DFT results

Calculations on GaMnSe2I (P2/m, monoclinic) with DFT (PBEsol) yield a largest spin moment on one atom of 3.955 μB.
With DFT (PBEsol), we obtain for a two-dimensional crystal of VSeTe a largest spin moment on one atom of 0.814 μB.
Calculations on Al3Gd2Mg (P63/mmc, hexagonal) with PBE+U yield a largest spin moment on one atom of 7.070 μB.
With r2SCAN meta-GGA, we obtain for Sn3CrRbO8 (Cm, monoclinic) a largest spin moment on one atom of 2.910 μB.
With PBE+U, we obtain for Ba4Co6WO16 (I-4m2) a largest spin moment on one atom of 2.920 μB.
In experiments on unstrained NaMnO2 (P-1), the ordered moment is 2.92 μB (for Mn, neutron powder diffraction). Calculations on NaMnO2 (P-1) (+0.5% uniaxial strain along [001]) with DFT (PBE) yield a largest spin moment on one atom of 3.065 μB, an energy relative to the unstrained cell of 0.114 meV/atom and a uniaxial stress, positive in tension of 0.702 GPa.
Calculations on TaVO4 (P-4m2, tetragonal) (under 4.5 GPa) with DFT (PBEsol) (remark: doubtful) yield a largest spin moment on one atom of 1.502 μB.
Calculations on Mn3NiN (Pm-3m) with DFT (PBEsol) (remark: doubtful: the result may have an error that comes from the set-up or the analysis) yield a largest spin moment on one atom of 1.828 μB.
Calculations on Co2ScRbF10 (Pmma, orthorhombic) with r2SCAN meta-GGA yield a largest spin moment on one atom of 3.170 μB.
Calculations on Ag3EuCa5Si5 (Cm, monoclinic) with PBE+U yield a largest spin moment on one atom of 6.730 μB.
With r2SCAN meta-GGA, we obtain for Tl2ZnVF7 (Ima2) a largest spin moment on one atom of 1.860 μB.
Measurements on LiLa2RuO6 (P21/c) find an ordered moment of 2.2 μB (powder, for Ru, neutron diffraction). Calculations on LiLa2RuO6 (P21/c) with DFT (PBE) (remark: not the ground state) yield a largest spin moment on one atom of 1.908 μB.
Calculations on a two-dimensional crystal of FeVCl6 with DFT (PBEsol) yield a largest spin moment on one atom of 3.666 μB.
Calculations on Fe2V4O13 (Fmmm) with r2SCAN meta-GGA yield a largest spin moment on one atom of 3.750 μB.
Experimentally, unstrained MnGeO3 (R-3) has an ordered moment of 4.6 μB (for Mn, 4.2 K, time-of-flight neutron powder diffraction). With DFT (PBEsol), we obtain for ilmenite-type MnGeO3 (R-3) (-3.6% uniaxial strain along [0001]) (remark: doubtful: differences from other cells or methods may come from unequal k-meshes, smearings or other settings) a largest spin moment on one atom of 3.937 μB.
Calculations on VTlMgO4 (Pnma, orthorhombic) with PBE+U yield a largest spin moment on one atom of 0.000 μB.
With PBE+U, we obtain for V2SrSb2O7 (R32, rhombohedral) a largest spin moment on one atom of 1.830 μB.
Calculations on Cr3NiCaO8 (R-3m, rhombohedral) with PBE+U yield a largest spin moment on one atom of 2.170 μB.
Calculations on tetragonal perovskite VPbO3 (ferromagnetic (001) planes stacked antiferromagnetically) with DFT (PBE) yield a largest spin moment on one atom of 1.077 μB.
Calculations on FePO3 (C2/m, monoclinic) with rev-vdW-DF2 (remark: not the ground state) yield a largest spin moment on one atom of 3.461 μB.
Calculations on CrMn3SiO7 (P63, hexagonal) with PBE+U yield a largest spin moment on one atom of 4.510 μB.
With DFT (PBE), we obtain for IrTbSi2 (Immm, orthorhombic) a largest spin moment on one atom of 5.955 μB.
Calculations on cubic perovskite CoLaO3 (under 2.5 GPa) with WC (remark: doubtful) yield a largest spin moment on one atom of 1.369 μB.
Calculations on Cr2BaSb2O7 (C2, monoclinic) with r2SCAN meta-GGA yield a largest spin moment on one atom of 2.710 μB.
When unstrained NiMnO3 (R-3) is measured, the ordered moment is 2.2 μB (for Mn, neutron diffraction). Calculations on ilmenite-type NiMnO3 (+4.5% axial strain along [1-100] at fixed cross-section) with r2SCAN meta-GGA (remark: not the ground state) yield a largest spin moment on one atom of 3.074 μB.
In the lab, MnTe (P63/mmc) shows an ordered moment of 4.62 μB (single crystal, for Mn, 2 K, single-crystal neutron diffraction). Calculations on MnTe (Fm-3m) with HSE06 hybrid DFT yield a largest spin moment on one atom of 4.537 μB.
With HSE03, we obtain for Re2Cd2O7 (Fd-3m, cubic) a largest spin moment on one atom of 1.750 μB.
As measured, unstrained V2O3 (R-3c) has an ordered moment of 1.2 μB (for V). With DFT-LDA, we obtain for corundum V2O3 (R-3c) (-0.75% biaxial strain in the (0001) plane) a largest spin moment on one atom of 0.822 μB.
With r2SCAN meta-GGA, we obtain for MnCdSe2 (I-42d, tetragonal) a largest spin moment on one atom of 4.330 μB.
Calculations on HgMnSSe (Cm) (+3% biaxial strain in the (001) plane) with DFT (PBEsol) yield a largest spin moment on one atom of 4.121 μB, an energy relative to the unstrained cell of 9.672 meV/atom and a mean in-plane stress, positive in tension of 2.183 GPa.
Calculations on VTi3O8 (P-4m2, tetragonal) (+1.5% strain applied along the [001] axis) with DFT (PBE) yield a largest spin moment on one atom of 0.967 μB, an energy relative to the unstrained cell of 0.745 meV/atom and a uniaxial stress, positive in tension of 1.465 GPa.
As measured, Rh2CoO4 (Fd-3m) has an ordered moment of 3.11 μB (for Co, at 4 K, by neutron diffraction, on a powder). With r2SCAN meta-GGA, we obtain for spinel Rh2CoO4 (under 6 GPa) a largest spin moment on one atom of 2.554 μB.